Simulation summary

According to r2SCAN, ordered CaZr0.25Ti0.75GeO5 (space group P-1, triclinic) has a r2SCAN electronic dielectric constant of 4.13.
At the r2SCAN level, Cu2ZrSe3 (space group C2/m, monoclinic) shows a r2SCAN electronic dielectric constant of 10.78.
At the r2SCAN level, HgZn2Se3 (space group Cc, monoclinic) shows a r2SCAN electronic dielectric constant of 7.80.
According to r2SCAN, Ca3MgTe4 (space group Cmmm, orthorhombic) has a r2SCAN electronic dielectric constant of 6.26.
At the r2SCAN level, SrAs2O6 (space group P-31m, trigonal) shows a r2SCAN electronic dielectric constant of 3.27.
According to r2SCAN, As4S5 (space group P21) has a r2SCAN electronic dielectric constant of 5.90.
According to r2SCAN, lithiotantite (LiTa3O8) has a r2SCAN electronic dielectric constant of 4.69.
At the r2SCAN level, wurtzite ZnSe (space group P63mc) shows a r2SCAN electronic dielectric constant of 6.29. Measurements on ZnSe (F-43m) find an electronic permittivity of 5.75 (286 K).
At the r2SCAN level, AlV3O9 (space group C2/c, monoclinic) shows a r2SCAN electronic dielectric constant of 3.71.
At the r2SCAN level, calcium indate (space group Pnma, orthorhombic) shows a r2SCAN electronic dielectric constant of 4.17.
At the r2SCAN level, Mg2AsN3 (space group Cmc21) shows a r2SCAN electronic dielectric constant of 4.40.
According to r2SCAN, Ruddlesden-Popper Sr2TiO4 (space group I4/mmm) has a r2SCAN electronic dielectric constant of 4.55. When it is measured, the electronic permittivity is 4.5 (powder, infrared reflectivity fit).
According to r2SCAN, jeppeite (potassium hexatitanate) has a r2SCAN electronic dielectric constant of 4.80.
At the r2SCAN level, Hg2CdSeS2 (space group Imm2, orthorhombic) shows a r2SCAN electronic dielectric constant of 9.99.
According to r2SCAN, gallium antimonate (space group P21/c, monoclinic) has a r2SCAN electronic dielectric constant of 4.07.
According to r2SCAN, B-niobium(V) oxide has a r2SCAN electronic dielectric constant of 5.64.